CsMn4AsSe3 (space group Amm2) / DFT-r2SCAN / average volume per atom 30.3 Å3/atom
Ba6Ni2O9 (space group R-3) / r2SCAN+U / average volume per atom 18.0 Å3/atom
rhombohedral CsGeBr3 / rev-vdW-DF2 / average volume per atom 34.9 Å3/atom
tetragonal Ni12P5 / DFT-r2SCAN / average volume per atom 10.8 Å3/atom [measured: volume = 11.15 Å³/atom (diffraction)]
TiYO2N (space group P212121) / HSE06+D3 / average volume per atom 11.0 Å3/atom
RbFeO2 (space group P212121) / DFT-r2SCAN / average volume per atom 16.9 Å3/atom [measured: RbFeO2 (Pbca): volume = 16.86 Å³/atom (298 K, diffraction)]
FeOCl (space group Imma) / r2SCAN+rVV10 / average volume per atom 15.7 Å3/atom [measured: FeOCl (Pmmn): volume = 16.47 Å³/atom (diffraction)]
AgCaTeF (space group P4/nmm) / r2SCAN+rVV10 / average volume per atom 20.4 Å3/atom